Calculated properties

HSE06@PBE gives tetragonal ordered Mg₀.₅Zn₀.₅O in #115 a calculated minimum direct band gap of 3.652 eV. Measurements on Mg0.5Zn0.5O (alloy, P63mc) find a band gap of 4.5 eV (film). DFT-PBE predicts that trigonal ordered Mo₀.₅W₀.₅S₀.₅Se₁.₅ in #156 (uniaxial strain ∥ [0001]: -3%) has a calculated energy gap of 0.64 eV.